DFT results

Formula & Space group & System & lab value & Theory & Mean atomic volume [Å³ per atom] \\
\hline
Hf$_2$Rh & I4/mcm & -1% biaxial strain parallel to (100) & - & GGA-PBEsol & 18.9 \\
Si$_2$CN$_4$ & Aea2 & +1.2% biaxial strain parallel to (001) & - & GGA-PBEsol & 13.7 \\
α-zirconium monosilicide & - & - & volume = 17.41 Å³/atom (diffraction) & MACE-MPA-0 (machine-learned potential) & 17.6 \\
Na$_2$Cd$_2$CTe & Pmm2 & - & - & GGA-PBEsol & 24.4 \\
8H-zinc(II) sulfide & P6$_3$mc & -1.6% biaxial strain parallel to (0001) & unstrained ZnS (8-layer polytype, P63mc): volume = 19.71 Å³/atom (diffraction) & r²SCAN & 19.1 \\
MgLaScO$_4$ & I4mm & - & - & r²SCAN & 12.3 \\
Y3Sc2InN6 & P3m1 & +0.5% biaxial strain in the (0001) plane & - & PET-MAD-S 1.6 (machine-learned potential) & 13.3 \\
ordered Ta$_{0.375}$Nb$_{0.625}$N & P3m1 & +0.5% [0001] uniaxial strain & - & r²SCAN & 10.9 \\